Al3SbSe4 (P21/m) by r2SCAN+rVV10 => V/N 26 A^3/atom
ferric chloride (FeCl3) (Fddd) by r2SCAN+U => V/N 24 A^3/atom [measured: FeCl3 (R-3): volume 23.04 Å³/atom (diffraction)]